Computed values

Task: estimate the GGA-PBE result for In4Al2As5N (space group Cm).
Answer: formation energy -0.26 eV/atom

Task: estimate the MACE-MPA-0 (machine-learned potential) result for Si₂N₂O (space group No. 36).
Answer: formation energy -1.74 eV/atom
In experiments on Si2N2O (Cmc21), the formation enthalpy is -925 kJ/mol, or -1.917 eV/atom (sinoite, 298.15 K).

Task: estimate the BLYP result for WIrO₄ (space group No. 65) (remark: doubtful: it includes the strain energy of another functional's geometry).
Answer: formation energy -1.54 eV/atom

Q: What does GGA-PBE give for TaWGe₂Si₂ (space group No. 12)?
A: The formation energy is -0.19 eV/atom.

Task: estimate the r²SCAN result for ordered Sc₀.₆In₀.₄N (space group No. 12).
Answer: formation energy -1.27 eV/atom

Task: estimate the LDA result for ordered In₀.₇₅Ga₀.₂₅Se (space group No. 6) (remark: doubtful: it includes the strain energy of another functional's geometry).
Answer: formation energy -0.48 eV/atom

Task: estimate the GGA-PBE result for FeSi-type OsSi (space group P213).
Answer: formation energy -0.36 eV/atom
When it is measured, the formation enthalpy is -65.2 kJ/mol (298 K).

Task: estimate the GGA-PBE result for SnPtS₂Se₂ (space group No. 6) (remark: doubtful: it includes the strain energy of another functional's geometry).
Answer: formation energy -0.35 eV/atom

Q: What does GGA-PBE give for GaAlNAs (space group No. 6) (remark: doubtful: it includes the strain energy of another functional's geometry)?
A: The formation energy is -0.49 eV/atom.

Task: estimate the r²SCAN result for Sc3Al2N5 (space group C2/m) (remark: doubtful: it includes the strain energy of another functional's geometry).
Answer: formation energy -1.82 eV/atom

Q: What does r2SCAN+D4 give for Sb₂SeSTe (space group No. 6)?
A: The formation energy is -0.24 eV/atom.

Task: estimate the PET-OMAD-S (machine-learned potential) result for TiPdSi2 (space group P21/m) (remark: doubtful: it relaxed to a cell whose proportions differ from the given one's by over 8%).
Answer: formation energy -0.54 eV/atom

Task: estimate the GGA-PBEsol result for ilmenite ZnSnO₃.
Answer: formation energy -1.61 eV/atom

Q: What does MACE-MPA-0 (machine-learned potential) give for NaInSi2O6 (space group C2/c)?
A: The formation energy is -2.55 eV/atom.

Task: estimate the LDA result for CdAl₂Se₄ (space group No. 227).
Answer: formation energy -0.78 eV/atom

Q: What does GGA-PBE give for B1 PbSe (remark: doubtful: it includes the strain energy of another functional's geometry)?
A: The formation energy is -0.53 eV/atom.
Measurements on it find a formation enthalpy of -102.93 kJ/mol, or -0.5334 eV/atom.

Q: What does LDA give for ordered HfSTe₀.₅Se₀.₅ (space group No. 2) (remark: doubtful: it includes the strain energy of another functional's geometry)?
A: The formation energy is -1.37 eV/atom.

Q: What does GGA-PBE give for RhGe (space group Pnma) (remark: doubtful: it includes the strain energy of another functional's geometry)?
A: The formation energy is -0.53 eV/atom.
As measured, it has a formation enthalpy of -110 kJ/mol (by direct synthesis calorimetry).

Task: estimate the GGA-PBEsol result for Y₂ScAlO₆ (space group No. 187).
Answer: formation energy -3.50 eV/atom

Q: What does GGA-PBEsol give for K₂FCl (space group No. 28) (remark: doubtful: it includes the strain energy of another functional's geometry)?
A: The formation energy is -2.26 eV/atom.

Task: estimate the PET-OMAD-S (machine-learned potential) result for ordered GaTe₀.₂₅Se₀.₂₅S₀.₅ (space group No. 6).
Answer: formation energy -0.44 eV/atom

Task: estimate the GGA-PBEsol result for DyMn₂Si₂ (space group No. 139).
Answer: formation energy -0.65 eV/atom

Q: What does r²SCAN give for WSnSe₄ (space group No. 74)?
A: The formation energy is -0.34 eV/atom.

Q: What does LDA give for Cs₂TlInF₆ (space group No. 225)?
A: The formation energy is -2.68 eV/atom.

Q: What does PET-MAD-S 1.6 (machine-learned potential) give for Al₅InP₂As₃Sb (space group No. 8)?
A: The formation energy is -0.51 eV/atom.

Task: estimate the vdW-DF2 result for Li₉BiSb₂ (space group No. 71).
Answer: formation energy -0.61 eV/atom

Task: estimate the SevenNet-l3i5 (machine-learned potential) result for ordered K₀.₅Na₀.₅LiTe (space group No. 51).
Answer: formation energy -1.04 eV/atom

Task: estimate the GGA-PBE result for ordered Cs₀.₅Rb₀.₅Cl (space group No. 164) (remark: doubtful: it includes the strain energy of another functional's geometry).
Answer: formation energy -1.95 eV/atom

Task: estimate the GGA-PBE result for a free-standing 2D crystal of ordered Sn₀.₅Si₀.₅STe₀.₂₅Se₀.₇₅.
Answer: formation energy -0.28 eV/atom

Task: estimate the PET-OMat-S (machine-learned potential) result for tetragonal TlInTe2 (space group I4/mcm).
Answer: formation energy -0.39 eV/atom

Q: What does r²SCAN give for ordered LuSi₂Ta₀.₅Nb₀.₅O₈ (space group No. 115) (remark: doubtful: it includes the strain energy of another functional's geometry)?
A: The formation energy is -3.25 eV/atom.

Q: What does vdW-DF2 give for Ni₃Sb (space group No. 59) (remark: doubtful: it includes the strain energy of another functional's geometry)?
A: The formation energy is 0.19 eV/atom.
In the lab, it shows a formation enthalpy of -75.3 kJ/mol (δ).